Simulation summary

rhombohedral ordered Mg0.5Hg0.5O (space group R-3m) was studied in HSE06 hybrid DFT, where its average volume per atom equals 13 Å³/atom.

LiF (lithium fluoride) (-0.8% biaxial strain parallel to (110)) was studied in PET-OMat-S (machine-learned potential), where its average volume per atom equals 8 Å³/atom. Experimentally, unstrained LiF (Fm-3m) has a volume of 8.17 Å³/atom (diffraction).

Within rVV10, orthorhombic CBrN (space group Pmmn) is found to have an average volume per atom of 21 Å³/atom.

orthorhombic HgZnSTe (space group I212121) (-0.75% strain applied along the [001] axis) was studied in vdW-DF3-opt2, where its average volume per atom equals 27 Å³/atom.

YGa2Si2 (space group C2/m) was studied in GGA-PBEsol (remark: doubtful), where its average volume per atom equals 18 Å³/atom.

Se4O9 (space group R-3) (-3% biaxial strain in the (0001) plane) was studied in rVV10, where its average volume per atom equals 12 Å³/atom.

Within vdW-DF2, trigonal Mg3Hg2ZnTe6 (space group P3m1) is found to have an average volume per atom of 37 Å³/atom.

tetragonal InPS4 (space group I-4) (+1% strain applied along the [001] axis) was studied in GGA-PBEsol, where its average volume per atom equals 24 Å³/atom. Measurements on unstrained InPS4 (I-4) find a volume of 23.87 Å³/atom (diffraction).

cubic Ti3Pt (space group Pm-3n) (+2% biaxial strain parallel to (111)) was studied in HSE06 hybrid DFT, where its average volume per atom equals 16 Å³/atom. In experiments on unstrained Ti3Pt (Pm-3n), the volume is 15.91 Å³/atom (diffraction).

monoclinic Cu2CdGeTeSSe2 (space group Cm) was studied in rev-vdW-DF2, where its average volume per atom equals 24 Å³/atom.

Mo2Ge (space group P-31m) was studied in PET-OMAD-S (machine-learned potential), where its average volume per atom equals 18 Å³/atom.

Within r2SCAN meta-GGA, monoclinic In2Ga2AsSbP2 (space group Pm) is found to have an average volume per atom of 26 Å³/atom.

LiBa2CuSb2 (space group P-6m2) was studied in r2SCAN meta-GGA, where its average volume per atom equals 30 Å³/atom.

Within HSE06 hybrid DFT, tetragonal MgS (magnesium sulfide) (space group P42/mnm) is found to have an average volume per atom of 24 Å³/atom. Experiment gives MgS (Fm-3m) a volume of 17.61 Å³/atom (diffraction).

rhombohedral Ca2AsPS6 (space group R3) (-0.5% biaxial strain parallel to (0001)) was studied in rVV10, where its average volume per atom equals 24 Å³/atom.

Within r2SCAN meta-GGA, rhombohedral Ca2Rh3Zn (space group R-3m) is found to have an average volume per atom of 18 Å³/atom.